DFT results

We ran vdW-DF-cx on ZnAu (space group #166) and found that its density of electronic states g(E) within roughly 0.2 eV on either side of the Fermi level is 0.292 states/eV per atom.
We ran DFT-HSE06 on half-Heusler NiScSb and found that its theoretical bandgap energy is 0.40 eV. In experiments on NiScSb (F-43m), the band gap is 0.38 eV (Arrhenius fit of resistivity).
When CdPb2Cl6 (space group #156) is calculated with rev-vdW-DF2 (remark: without LO-TO splitting), the top zone-centre optical mode is 214 cm-1.
We ran DFT-PBEsol on Ru7B3 (space group P63mc) and found that its volume per atom is 11.2 Å³ per atom. Measurements on it find a volume of 11.37 Å³/atom (diffraction).
When VLaBaO4 (space group #107) is calculated with DFT-r2SCAN, the total magnetic moment per atom is 0.00 μ_B/atom.
When Ti2PbCaO6 (space group #99) (uniaxially strained by +1.5% along [110]) is calculated with DFT-PBE, the lattice parameter a is 5.414 Å, the unit-cell edge length c is 4.573 Å, the density ρ is 5.439 g/cm^3, the mean NN distance is 1.978 Å, the minimum first-shell distance around Pb is 2.487 Å and the d_max from Pb to its first coordination shell is 2.808 Å.
When ScMn4Al8 (space group I4/mmm) is calculated with DFT-PBE, the enthalpy of formation is -0.32 eV per atom.
When Mo3ZrSi8 (space group #21) is calculated with DFT-PBEsol, the density of electronic states g(E) within roughly 0.4 eV on either side of the Fermi level is 0.405 states/eV per atom.
When ordered Mg0.5Zn0.5O (space group #187) ((10-10) biaxial strain, ε = -1%) is calculated with DFT-PBEsol, the unit-cell edge length c is 4.238 Å, the density ρ is 4.549 g/cm^3, the mean NN distance is 2.008 Å, the minimum first-shell distance around Zn is 2.008 Å, the d_max from Zn to its first coordination shell is 2.119 Å and the ε_⊥ (normal to the (10-10) plane) is 1.228 %.
When NbWMo2S8 (space group Imm2) (+1% biaxial strain in the (010) plane) is calculated with optB86b-vdW, the density of electronic states g(E) within roughly 0.4 eV on either side of the Fermi level is 0.223 states/eV per atom.
When ScInN2 (space group P3m1) is calculated with DFT-r2SCAN, the volume per atom is 12.0 Å³ per atom.
We ran DFT-PBEsol on Zn3BeS4 (space group #160) and found that its electron effective mass m* is 0.20 mₑ.